formula & symmetry & theory & remark & result & measured \\
\hline
CuNi3O4 & Cmmm & HSE06 & - & calculated least direct gap 3.05 eV & - \\
Cs₃PuSc₂Te₆ & C2/m, no. 12 & HSE06 & - & calculated least direct gap 1.77 eV & - \\
AgF₄Rh & Cmmm, no. 65 & HSE06 & - & calculated least direct gap 2.77 eV; calculated band gap with spin-orbit coupling 2.76 eV & - \\
AuH₄Rb & C2/c, no. 15 & HSE06 & - & calculated least direct gap 4.97 eV; calculated band gap with spin-orbit coupling 4.52 eV; calculated least direct gap with spin-orbit coupling 4.87 eV & - \\
AgCs₂F₈ & C2/m, no. 12 & HSE06 & - & calculated least direct gap 1.64 eV & - \\
CrGa₃ & P4₂/mnm, no. 136 & HSE06 & - & calculated least direct gap 0.85 eV; calculated band gap with spin-orbit coupling 0.55 eV & - \\
Rb2Nb(IO3)6 & R-3 & HSE06 & - & calculated least direct gap 1.51 eV & - \\
RbTl2AsBr6 & R-3 & HSE06 & - & calculated least direct gap 3.88 eV; calculated band gap with spin-orbit coupling 3.51 eV; calculated least direct gap with spin-orbit coupling 3.75 eV & - \\
BaBe₂H₆ & C2/c, no. 15 & HSE06 & - & calculated least direct gap 3.65 eV; calculated band gap with spin-orbit coupling 3.58 eV & - \\
WN2 & Fd-3m & HSE06 & - & calculated least direct gap 1.40 eV; calculated band gap with spin-orbit coupling 1.34 eV; calculated least direct gap with spin-orbit coupling 1.34 eV & - \\
Fe₄NpP₁₂ & Im3̄, no. 204 & HSE06 & - & calculated least direct gap 0.78 eV & - \\
PbSe & P6₃/mmc, no. 194 & HSE06 & - & calculated least direct gap 1.62 eV; calculated band gap with spin-orbit coupling 0.73 eV; calculated least direct gap with spin-orbit coupling 0.73 eV & PbSe (Fm-3m): band gap 0.27 eV (approximate); PbSe (rocksalt, Fm-3m): smallest direct gap 0.29 eV (300 K) \\
CsNaTcF6 & P-31c & HSE06 & - & calculated least direct gap 5.86 eV & - \\
F₃₀SeSr₇Y₆ & R3̄, no. 148 & r²SCAN & - & calculated least direct gap 5.58 eV & - \\
AlBr₂Cl₂Cu & C2, no. 5 & r2SCAN+rVV10 & - & calculated least direct gap 3.05 eV & AlBr2Cl2Cu (alloy, P-42c): optical gap 4.39 eV (diffuse reflectance onset) \\
GaIrLaO₆ & P3̄1c, no. 163 & HSE06 & - & calculated least direct gap 1.99 eV & - \\
CrCuHfSe₄ & Imma, no. 74 & HSE06 & - & calculated least direct gap 0.73 eV & - \\
Mo₂RuSe₄ & P1̄, no. 2 & HSE06 & - & calculated least direct gap 1.07 eV; calculated band gap with spin-orbit coupling 0.99 eV & Mo2RuSe4 (Chevrel phase, R-3): band gap 1.3 eV \\
C₉H₄ClErN₂O₈ & P1̄, no. 2 & HSE06 & 4f levels left out & calculated least direct gap 3.89 eV & - \\
ordered GaSe₀.₇₅S₀.₂₅ & P6₃mc, no. 186 & HSE06 & - & calculated least direct gap 1.99 eV; calculated band gap with spin-orbit coupling 1.96 eV & - \\
CsCoPuCl6 & C2 & r2SCAN+U & - & calculated least direct gap 2.00 eV; calculated band gap with spin-orbit coupling 1.80 eV & - \\
Cs₂FeO₄ & Pnma, no. 62 & HSE06 & - & calculated least direct gap 3.53 eV & - \\
Pb₃SSe₂ & Immm, no. 71 & HSE06 & - & calculated least direct gap 0.73 eV; calculated band gap with spin-orbit coupling 0.19 eV; calculated least direct gap with spin-orbit coupling 0.19 eV & - \\
LiNNi & Pmc2₁, no. 26 & HSE06 & - & calculated least direct gap 2.46 eV & - \\
ZnBeGe2N4 & I-4 & HSE06 & - & calculated least direct gap 3.83 eV; calculated band gap with spin-orbit coupling 3.83 eV & - \\
CrRbTe₂ & P3̄m1, no. 164 & HSE06 & - & calculated least direct gap 1.63 eV; calculated band gap with spin-orbit coupling 0.63 eV & - \\
C₁₄H₁₆B₂FeO₄ & C2/m, no. 12 & HSE06 & - & calculated least direct gap 4.76 eV; calculated band gap with spin-orbit coupling 4.72 eV & - \\
Cl₈HfZn₂ & C2/m, no. 12 & HSE06 & - & calculated least direct gap 4.83 eV; calculated band gap with spin-orbit coupling 4.79 eV; calculated least direct gap with spin-orbit coupling 4.82 eV & - \\
Ba₃O₉Tl₂U & P3̄m1, no. 164 & HSE06 & - & calculated least direct gap 2.59 eV; calculated band gap with spin-orbit coupling 2.17 eV; calculated least direct gap with spin-orbit coupling 2.53 eV & - \\
CuPbRbS₂ & P2/c, no. 13 & HSE06 & - & calculated least direct gap 1.70 eV; calculated band gap with spin-orbit coupling 1.42 eV; calculated least direct gap with spin-orbit coupling 1.42 eV & - \\
Hf₂InO₁₂P₃ & R3̄c, no. 167 & HSE06 & - & calculated least direct gap 5.59 eV; calculated band gap with spin-orbit coupling 5.56 eV; calculated least direct gap with spin-orbit coupling 5.56 eV & - \\
CaLa₂O₆Rh & P2₁/c, no. 14 & HSE06 & - & calculated least direct gap 1.69 eV & - \\